Computed values

[DFT-PBE] tetragonal Y5Ni2Bi in I4/mcm: unit-cell parameter a = 7.708 Å, lattice parameter c = 13.54 Å
[DFT-PBEsol] wurtzite AlP in P63mc, +2% uniaxial strain along [1-100]: unit-cell parameter a = 3.913 Å, lattice parameter c = 6.316 Å, calculated density = 2.329 g cm⁻³, nearest-neighbor distance averaged over all atoms = 2.372 Å, shortest Al nearest-neighbour distance = 2.372 Å, d_max from Al to its first coordination shell = 2.385 Å; vs expt.: unstrained AlP (F-43m): density = 2.42 g/cm³
[DFT-r2SCAN] tetragonal TiNbN2 in P4/mmm: unit-cell parameter a = 3.069 Å, lattice parameter c = 4.324 Å, calculated density = 6.883 g cm⁻³, nearest-neighbor distance averaged over all atoms = 2.162 Å, shortest Ti nearest-neighbour distance = 2.162 Å, d_max from Ti to its first coordination shell = 2.170 Å
[DFT-r2SCAN] tetragonal Pb2TiRuO6 in I4/m: unit-cell parameter a = 5.562 Å, lattice parameter c = 7.914 Å, calculated density = 8.944 g cm⁻³, nearest-neighbor distance averaged over all atoms = 2.108 Å, shortest O nearest-neighbour distance = 1.967 Å, d_max from O to its first coordination shell = 1.987 Å
[DFT-PBE] monoclinic SiO2 in C2, under 10 GPa pressure: unit-cell parameter a = 6.480 Å, cell length b = 12.34 Å, lattice parameter c = 4.679 Å, calculated density = 2.472 g cm⁻³, nearest-neighbor distance averaged over all atoms = 1.611 Å, shortest O nearest-neighbour distance = 1.589 Å; vs expt.: SiO2 (amorphous, fused quartz fiber) at ambient pressure: density = 2.2 g/cm³
[DFT-PBEsol] Cd4Hg4S7Se in Pm, +0.5% biaxial strain in the (001) plane: unit-cell parameter a = 6.829 Å, cell length b = 4.191 Å, lattice parameter c = 14.35 Å, calculated density = 6.291 g cm⁻³, nearest-neighbor distance averaged over all atoms = 2.543 Å, shortest Hg nearest-neighbour distance = 2.537 Å
[DFT-PBEsol] rhombohedral Al2O3 in R-3: unit-cell parameter a = 4.816 Å, lattice parameter c = 13.44 Å, calculated density = 3.763 g cm⁻³, nearest-neighbor distance averaged over all atoms = 1.854 Å; vs expt.: Al2O3 (α (corundum), R-3c): density = 3.97 g/cm³ (298 K)
[DFT-PBE] marcasite FeS2 in Pnnm, +3% biaxial strain in the (001) plane: unit-cell parameter a = 4.568 Å, cell length b = 5.573 Å, lattice parameter c = 3.343 Å, calculated density = 4.681 g cm⁻³, nearest-neighbor distance averaged over all atoms = 2.258 Å, shortest S nearest-neighbour distance = 2.258 Å; vs expt.: FeS2 (marcasite, Pnnm): a = 4.447, b = 5.429, c = 3.385 Å (single crystal, 160 K, Pnnm setting, single-crystal X-ray diffraction, on the paper's own axes); unstrained FeS2 (marcasite, Pnnm): density = 4.89 g/cm³
[DFT-r2SCAN] monoclinic Sn2ZnO3 in C2/m: unit-cell parameter a = 9.505 Å, cell length b = 5.385 Å, lattice parameter c = 8.215 Å, calculated density = 5.982 g cm⁻³, nearest-neighbor distance averaged over all atoms = 2.107 Å, ∠(a, c) of the conventional cell = 112.1 deg
[DFT-PBE] tetragonal ordered GaP0.5As0.5 in P-4m2: unit-cell parameter a = 3.979 Å, lattice parameter c = 11.23 Å, calculated density = 4.582 g cm⁻³, nearest-neighbor distance averaged over all atoms = 2.428 Å
[DFT (LDA)] monoclinic Mo3Mn3IrPt in Pm, under biaxial strain of +4.5% in the (001) plane: unit-cell parameter a = 5.576 Å, cell length b = 4.401 Å, lattice parameter c = 5.282 Å, calculated density = 12.62 g cm⁻³, nearest-neighbor distance averaged over all atoms = 2.524 Å, shortest Mo nearest-neighbour distance = 2.476 Å
[DFT-PBE] rock-salt ZrN in Fm-3m: unit-cell parameter a = 4.594 Å, calculated density = 7.208 g cm⁻³, nearest-neighbor distance averaged over all atoms = 2.297 Å, shortest Zr nearest-neighbour distance = 2.297 Å, d_max from Zr to its first coordination shell = 2.297 Å; vs expt.: a = 4.61 Å (rock salt), density = 7.32 g/cm³ (theoretical density)
[DFT-PBEsol] cubic ordered Ba0.5Sr0.5TiO3 in Fm-3m, under biaxial strain of -0.75% in the (111) plane: unit-cell parameter a = 7.858 Å, calculated density = 5.705 g cm⁻³, nearest-neighbor distance averaged over all atoms = 2.125 Å, shortest Sr nearest-neighbour distance = 2.767 Å, d_max from Sr to its first coordination shell = 2.789 Å, strain perpendicular to the (111) plane = 0.461 %
[DFT-PBEsol] Cd2MnZnTe4 in Cm, +3% uniaxial strain along [100]: unit-cell parameter a = 15.23 Å, cell length b = 4.450 Å, lattice parameter c = 7.670 Å, calculated density = 5.566 g cm⁻³, nearest-neighbor distance averaged over all atoms = 2.706 Å, shortest Mn nearest-neighbour distance = 2.693 Å
[DFT-PBEsol] orthorhombic LiHS in Pmc21, -1% [010] uniaxial strain: unit-cell parameter a = 6.130 Å, cell length b = 3.824 Å, lattice parameter c = 7.719 Å, calculated density = 1.468 g cm⁻³, nearest-neighbor distance averaged over all atoms = 1.724 Å, shortest H nearest-neighbour distance = 1.359 Å; vs expt.: LiHS (Pmc21): a = 6.149, b = 3.938, c = 7.834 Å (diffraction, on the paper's own axes); unstrained LiHS (P42/mmc): density = 1.38 g/cm³
[DFT-r2SCAN] CrPb2O5 in C2/m, +1.6% uniaxial strain along [100]: unit-cell parameter a = 14.22 Å, cell length b = 5.675 Å, lattice parameter c = 7.165 Å, calculated density = 6.936 g cm⁻³, nearest-neighbor distance averaged over all atoms = 1.890 Å, shortest Cr nearest-neighbour distance = 1.639 Å; vs expt.: CrPb2O5 (C2/m): a = 14.001, b = 5.675, c = 7.137 Å (on the paper's own axes); unstrained CrPb2O5 (phoenicochroite, C2/m): density = 7.073 g/cm³ (from unit cell, X-ray)
[DFT-PBEsol] Pt3IrAl4 in R3, -1% uniaxial strain along [0001]: unit-cell parameter a = 6.907 Å, lattice parameter c = 8.293 Å, calculated density = 12.87 g cm⁻³, nearest-neighbor distance averaged over all atoms = 2.557 Å, shortest Pt nearest-neighbour distance = 2.564 Å, d_max from Pt to its first coordination shell = 3.028 Å
[DFT-PBE] monoclinic SnSi5Ge6 in Pm: unit-cell parameter a = 6.973 Å, cell length b = 4.028 Å, lattice parameter c = 9.864 Å, calculated density = 4.165 g cm⁻³, nearest-neighbor distance averaged over all atoms = 2.434 Å, ∠(a, c) of the conventional cell = 90.01 deg
[DFT-PBE] G-phase Nb6Ni16Ge7: unit-cell parameter a = 11.46 Å; vs expt.: a = 11.425 Å (Mg6Cu16Si7 type)
[DFT-PBE] orthorhombic RhPtPb4 in Cmme: unit-cell parameter a = 5.899 Å, cell length b = 9.814 Å, lattice parameter c = 9.829 Å, calculated density = 13.15 g cm⁻³, nearest-neighbor distance averaged over all atoms = 2.951 Å, shortest Pt nearest-neighbour distance = 2.950 Å
[rev-vdW-DF2] monoclinic WCrO6 in P21/m, under biaxial strain of +3% in the (001) plane: unit-cell parameter a = 4.013 Å, cell length b = 3.729 Å, lattice parameter c = 13.30 Å, calculated density = 5.539 g cm⁻³, nearest-neighbor distance averaged over all atoms = 1.735 Å, shortest O nearest-neighbour distance = 1.586 Å
[DFT-PBE] trigonal AlBN2 in P3m1, under biaxial strain of -2.4% in the (0001) plane: unit-cell parameter a = 2.802 Å, lattice parameter c = 4.725 Å, calculated density = 3.400 g cm⁻³, nearest-neighbor distance averaged over all atoms = 1.635 Å, shortest N nearest-neighbour distance = 1.523 Å, d_max from N to its first coordination shell = 1.899 Å
[DFT-PBE] rutile (TiO2), +2% [001] uniaxial strain: unit-cell parameter a = 4.615 Å, lattice parameter c = 3.027 Å, calculated density = 4.115 g cm⁻³, nearest-neighbor distance averaged over all atoms = 1.977 Å, shortest Ti nearest-neighbour distance = 1.977 Å, d_max from Ti to its first coordination shell = 1.992 Å; vs expt.: unstrained TiO2 (rutile, P42/mnm): a = 4.594 Å, density = 4.25 g/cm³
[DFT-r2SCAN] KCdSb in P4/nmm, +1.5% uniaxial strain along [110]: unit-cell parameter a = 4.854 Å, lattice parameter c = 8.246 Å, calculated density = 4.672 g cm⁻³, nearest-neighbor distance averaged over all atoms = 3.176 Å, shortest Sb nearest-neighbour distance = 2.980 Å, d_max from Sb to its first coordination shell = 2.980 Å; vs expt.: unstrained KCdSb (tetragonal, P4/nmm): a = 4.778, c = 8.277 Å (powder XRD)